Formula  Space group  Case  Method  Remark  Result  observed
ordered InP₀.₃₇₅As₀.₆₂₅  Pm  +1% biaxial strain parallel to (001)  HSE06  -  calculated lowest direct band-gap energy E_dir 0.620 eV  -
A15 Nb₃Sb  -  uniaxial strain ε = +1% along [110]  PET-MAD-S 1.6 (machine-learned potential)  -  volume per atom 19 Å^3/atom  unstrained Nb3Sb (Pm-3n): volume 18.19 Å³/atom (diffraction)
CdHg3Te4  P-4m2  -  PBEsol  -  formation energy from the elements -0.2 eV per atom  -
ZnGeN2  R3m  -  SevenNet-0 (machine-learned potential)  -  polycrystalline shear modulus in the Voigt-Reuss-Hill approximation 66.13 GPa; VRH-averaged elastic modulus E 173.8 GPa; c11 259.5 GPa; c12 116.2 GPa; c13 88.61 GPa; c33 296.3 GPa  -
NiClI  -  atomically thin sheet  PBE  doubtful  ionisation energy 4.7 eV  -
ordered Sc₀.₆Ga₀.₄N  C2/m  -2.25% biaxial strain parallel to (001)  PBEsol  -  hole effective mass (harmonic mean over directions) 0.474 mₑ; E_strained − E_unstrained 15.58 meV/atom; mean in-plane stress (negative in compression) -10.69 GPa  -
AgCuSn  I4/mmm  -1% uniaxial strain along [110]  r²SCAN  -  D(E) averaged from about 0.2 eV below to about 0.2 eV above E_F 0.301 states/eV per atom; E_strained − E_unstrained 0.415 meV/atom; longitudinal stress in uniaxial tension (+) or compression (−) -0.746 GPa  -
AlTiSm₂O₆  P4/mmm  under 4.5 GPa  PBE  -  volume strain ε_V -2.345 %  -